Simulation summary

## BaF<sub>5</sub>In (space group P2<sub>1</sub>/c)
r2SCAN meta-GGA results
electron effective mass m<sub>e</sub>* at 7° to [10−1]: 0.66 m0
electron effective mass perpendicular to that direction: 0.61 m0

## VW2Mo (space group Immm)
r2SCAN meta-GGA results
absorptive part of the interband relative permittivity at 3 eV: 20
absorptive part of the interband relative permittivity at 5 eV: 23

## Ga<sub>2</sub>Rh<sub>3</sub>Zr (space group P-3m1)
r2SCAN meta-GGA results
EFG V<sub>zz</sub> (Zr): -1.60 ×10²¹ V/m²
quadrupole asymmetry parameter for zirconium: 0.00
size of the Zr NMR quadrupolar coupling C<sub>Q</sub>: 6.81 MHz
highest zero-field quadrupole resonance frequency of the Zr nuclei: 2.04 MHz

## BaLaSi<sub>2</sub>Zn<sub>2</sub> (space group P-3m1)
r2SCAN meta-GGA results
absorptive part of the interband relative permittivity at 3 eV: 13
absorptive part of the interband relative permittivity at 5 eV: 7.6

## 9R Na
r2SCAN meta-GGA results
plasma energy: 6.19 eV
root-mean-square Fermi velocity: 11.1 ×10⁵ m/s
product of resistivity and mean free path: 14.3 ×10⁻¹⁶ Ω m²
lowest Drude plasma frequency: 6.19 eV
highest plasma frequency ω<sub>p</sub> in any direction: 6.21 eV
best-axis ρλ: 14.2 ×10⁻¹⁶ Ω m²
observed: Na (Im-3m): plasma energy = 5.7 eV (by fitting optical data)

## FeKP<sub>2</sub>S<sub>7</sub> (space group C2)
HSE06 hybrid DFT results
theoretical E<sub>gap</sub>: 2.12 eV

## BaNpO<sub>6</sub>Ta (space group P-31c)
r2SCAN shifted to the HSE06 gap results
photon energy hν at the 1 per micron onset of direct absorption: 3.12 eV
theoretical absorption onset relative to the band gap: 0.09 eV
photon energy hν at the 10 per micron onset of direct absorption: 3.14 eV
α at 589 nm (direct transitions only): 0.00 per μm
η<sub>max</sub> of an ideal 0.5 μm thick solar cell (direct transitions only): 2.9 %

## MgO<sub>6</sub>V<sub>3</sub> (space group P1)
r2SCAN+U results
m<sub>e</sub>* at 7° from the (010) plane normal: 2.1 m0
m<sub>e</sub>* at 42° from the ab-plane normal: 7.7 m0
electron effective mass along a direction 34° from [100]: 29 m0

## Mg2In4Bi3 (space group P-1)
r2SCAN+rVV10 results
elastic tensor component C<sub>44</sub>: 10.2 GPa
elastic tensor component C<sub>55</sub>: 16.6 GPa
elastic tensor component C<sub>66</sub>: 11.3 GPa
elastic tensor component C<sub>14</sub>: 1.7 GPa
elastic tensor component C<sub>15</sub>: 0.2 GPa
elastic tensor component C<sub>16</sub>: 0.5 GPa

## FeNb<sub>2</sub>V<sub>3</sub> (space group R-3m)
r2SCAN meta-GGA results
shear modulus: 77.7 GPa
tensile modulus: 205 GPa
Poisson ratio (ν): 0.32
density: 7.48 g cm⁻³
B: 192 GPa
A^U: 0.06

## BaO<sub>8</sub>TeV<sub>2</sub> (space group P2<sub>1</sub>/c)
r2SCAN meta-GGA results
closest V–O contact distance: 1.64 Å
closest Te–O contact distance: 1.91 Å
closest Ba–O contact distance: 2.75 Å

## Ga<sub>2</sub>Pd<sub>7</sub>Zr (space group I4/mmm)
r2SCAN meta-GGA results
density of electronic states at ε<sub>F</sub>: 0.35 per eV per atom

## Ag<sub>3</sub>Mn<sub>3</sub>S<sub>8</sub>V (space group R-3m)
r2SCAN meta-GGA results
number of 4d electrons per silver atom in filled states: 9.8
E<sub>F</sub>-referenced center of mass of the occupied Ag 4d partial DOS: -3.81 eV
number of 3d electrons per manganese atom in filled states: 5.2
E<sub>F</sub>-referenced center of mass of the occupied Mn 3d partial DOS: -3.54 eV
number of 3d electrons per vanadium atom in filled states: 3.6
E<sub>F</sub>-referenced center of mass of the occupied V 3d partial DOS: -2.12 eV

## Ca<sub>2</sub>NiPt<sub>4</sub>Si<sub>3</sub> (space group P-4m2)
r2SCAN meta-GGA results
average volume of calcium atoms by Bader partitioning: 12.7 Å³
average volume of nickel atoms by Bader partitioning: 12.8 Å³
average volume of platinum atoms by Bader partitioning: 24.2 Å³
average volume of silicon atoms by Bader partitioning: 12.2 Å³

## Ga<sub>2</sub>PdYZn (space group I-4m2)
r2SCAN meta-GGA results
density of electronic states at ε<sub>F</sub>: 0.51 per eV per atom

## Yb7Ni4InGe12 (space group P4/m)
r2SCAN meta-GGA results
closest Ni–Ge contact distance: 2.33 Å
closest Yb–Ge contact distance: 2.94 Å
closest In–Ge contact distance: 2.98 Å